Simulation summary

tetragonal Ca-Ag-Au-Zn compound Ca₂AgAu₃Zn₄ in P4̄m2 by r2SCAN meta-GGA -> interband ε2 (3 eV) 3.9, interband ε2 (5 eV) 5.5
tetragonal ordered Cd₀.₅Zn₀.₅Se in P4̄m2 by HSE06 hybrid DFT -> theoretical least direct gap 1.84 eV, theoretical band gap with spin-orbit coupling 1.70 eV, theoretical least direct gap with spin-orbit coupling 1.70 eV [measured: Cd0.5Zn0.5Se (alloy, F-43m): band gap = 2.1 eV (experimental value quoted from Adachi's 2009 compilation)]
cubic sodium lithium copper fluoride NaLi₄Cu₃F₁₂ in Im3̄ by r2SCAN meta-GGA -> absorption of a small sphere in water (400 to 700 nm) 2.8 μm²/μm³, absorption of a small sphere in water (700 to 1350 nm) 0.71 μm²/μm³
tetragonal Ti-Nb-Pt compound Ti₅Nb₂Pt in I4/mmm by r2SCAN meta-GGA -> nearest neighbours (Ti–Nb) 2.79 Å, nearest neighbours (Ti–Pt) 2.79 Å, nearest neighbours (Ti–Ti) 2.79 Å